First-principles data

Q: What does vdW-DF2 give for Tb3Fe5O12 garnet?
A: The isotropic shear modulus is 64.6 GPa, the isotropic Young's modulus is 168 GPa, the isotropic Poisson's ratio is 0.299, the elastic constant C11 is 225 GPa, the elastic constant C12 is 96.5 GPa and the elastic constant C13 is 96.5 GPa.

Q: What does optB88-vdW give for Al2SiO4(OH)2 (space group Pnma)?
A: The isotropic shear modulus is 104 GPa, the isotropic Young's modulus is 255 GPa, the isotropic Poisson's ratio is 0.225, the elastic constant C11 is 334 GPa, the elastic constant C12 is 79.9 GPa and the elastic constant C13 is 116 GPa.

Task: estimate the PBE0 result for δ-aluminum oxyhydroxide (space group No. 31).
Answer: isotropic shear modulus 143 GPa, isotropic Young's modulus 334 GPa, isotropic Poisson's ratio 0.170, elastic constant C11 436 GPa, elastic constant C12 74.4 GPa and elastic constant C13 107 GPa
Experiment gives AlO(OH) (Pmn21) a shear modulus of 145.2 GPa (single crystal, Brillouin scattering).

Task: estimate the MS2 result for lime (calcium oxide).
Answer: isotropic shear modulus 81.1 GPa, isotropic Young's modulus 197 GPa, isotropic Poisson's ratio 0.212, elastic constant C11 226 GPa, elastic constant C12 57.9 GPa and elastic constant C13 57.9 GPa
As measured, CaO (Fm-3m) has a shear modulus of 80.59 GPa (300 K), a Young's modulus of 200 GPa (ceramic), a Poisson's ratio of 0.21 (300 K, isotropic average from elastic moduli), a C11 of 221.89 GPa (rock salt, 298 K, sound velocities) and a C12 of 60 GPa (lime, single crystal, 298 K).

Task: estimate the B3LYP result for fluorite-type AuIn2.
Answer: isotropic shear modulus 15.3 GPa, isotropic Young's modulus 41.0 GPa, isotropic Poisson's ratio 0.342, elastic constant C11 60.6 GPa, elastic constant C12 34.8 GPa and elastic constant C13 34.8 GPa

Task: estimate the PBE result for spinel FeO4V2.
Answer: isotropic shear modulus 42.8 GPa, isotropic Young's modulus 119 GPa, isotropic Poisson's ratio 0.391, elastic constant C11 227 GPa, elastic constant C12 161 GPa and elastic constant C13 161 GPa

Task: estimate the revPBE+D3 result for carobbiite (potassium fluoride).
Answer: isotropic shear modulus 16.4 GPa, isotropic Young's modulus 41.3 GPa, isotropic Poisson's ratio 0.256, elastic constant C11 62.3 GPa, elastic constant C12 11.1 GPa and elastic constant C13 11.1 GPa
When it is measured, the shear modulus is 16.7 GPa (NaCl structure, polycrystal, 298 K, Voigt-Reuss-Hill average of single-crystal constants, from single-crystal elastic constants), the Young's modulus is 41 GPa, the Poisson's ratio is 0.275 (NaCl structure, polycrystal, 298 K, Voigt-Reuss-Hill average of single-crystal constants, from single-crystal elastic constants), the C11 is 65.6 GPa (single crystal, 300 K) and the C12 is 14.6 GPa (single crystal, 300 K).

Task: estimate the optB88-vdW result for B2 AgMg.
Answer: isotropic shear modulus 28.2 GPa, isotropic Young's modulus 74.2 GPa, isotropic Poisson's ratio 0.317, elastic constant C11 85.0 GPa, elastic constant C12 58.8 GPa and elastic constant C13 58.8 GPa
As measured, it has a C11 of 87.2 GPa (beta', single crystal, 77 K) and a C12 of 56 GPa (B2, single crystal, 298 K).

Task: estimate the vdW-DF-cx result for layered lithium cobalt oxide.
Answer: isotropic shear modulus 95.3 GPa, isotropic Young's modulus 238 GPa, isotropic Poisson's ratio 0.247, elastic constant C11 364 GPa, elastic constant C12 106 GPa and elastic constant C13 72.3 GPa
When it is measured, the shear modulus is 80 GPa (pulse-echo ultrasound), the Young's modulus is 191 GPa (nanoindentation) and the Poisson's ratio is 0.24 (pulse-echo ultrasound).

Task: estimate the revPBE+D3 result for rhombohedral boron carbide.
Answer: isotropic shear modulus 178 GPa, isotropic Young's modulus 426 GPa, isotropic Poisson's ratio 0.194, elastic constant C11 511 GPa, elastic constant C12 123 GPa and elastic constant C13 72.3 GPa
When it is measured, the shear modulus is 188 GPa (ceramic, hot pressed, 21.7 wt% C), the Young's modulus is 440 GPa (ceramic, density 2.51 g/cm3) and the Poisson's ratio is 0.17 (ceramic, density 2.52 g/cm3).

Task: estimate the vdW-DF2 result for pyrite-type PtSb2 (space group Pa-3).
Answer: isotropic shear modulus 38.1 GPa, isotropic Young's modulus 97.1 GPa, isotropic Poisson's ratio 0.273, elastic constant C11 146 GPa, elastic constant C12 33.8 GPa and elastic constant C13 33.8 GPa
As measured, it has a C11 of 260 GPa (pyrite, single crystal, 298 K, ultrasonic pulse-echo) and a C12 of 68 GPa (pyrite, single crystal, 298 K, ultrasonic pulse-echo).

Q: What does PBE give for CdSb (space group Pbca)?
A: The isotropic shear modulus is 17.7 GPa, the isotropic Young's modulus is 46.1 GPa, the isotropic Poisson's ratio is 0.304, the elastic constant C11 is 57.2 GPa, the elastic constant C12 is 30.2 GPa and the elastic constant C13 is 25.1 GPa.

Q: What does AM05 give for filled skutterudite Fe4P12Pr?
A: The isotropic shear modulus is 127 GPa, the isotropic Young's modulus is 308 GPa, the isotropic Poisson's ratio is 0.210, the elastic constant C11 is 359 GPa, the elastic constant C12 is 85.2 GPa and the elastic constant C13 is 85.2 GPa.

Task: estimate the PBE result for zinc-blende InAs (space group F-43m).
Answer: isotropic shear modulus 25.3 GPa, isotropic Young's modulus 64.6 GPa, isotropic Poisson's ratio 0.278, elastic constant C11 70.6 GPa, elastic constant C12 37.4 GPa and elastic constant C13 37.4 GPa
Experiment gives it a shear modulus of 28 GPa, a Young's modulus of 74 GPa, a Poisson's ratio of 0.282 (isotropic average of measured elastic constants), a C11 of 83.29 GPa (single crystal, 293 K) and a C12 of 45.26 GPa (zinc blende, 300 K).

Task: estimate the BEEF-vdW result for berndtite (tin disulfide) (space group No. 164).
Answer: isotropic shear modulus 14.8 GPa, isotropic Young's modulus 37.0 GPa, isotropic Poisson's ratio 0.251, elastic constant C11 106 GPa, elastic constant C12 26.6 GPa and elastic constant C13 5.8 GPa

Q: What does vdW-DF2 give for chalcopyrite-type zinc germanium phosphide?
A: The isotropic shear modulus is 42.9 GPa, the isotropic Young's modulus is 104 GPa, the isotropic Poisson's ratio is 0.210, the elastic constant C11 is 101 GPa, the elastic constant C12 is 39.2 GPa and the elastic constant C13 is 39.4 GPa.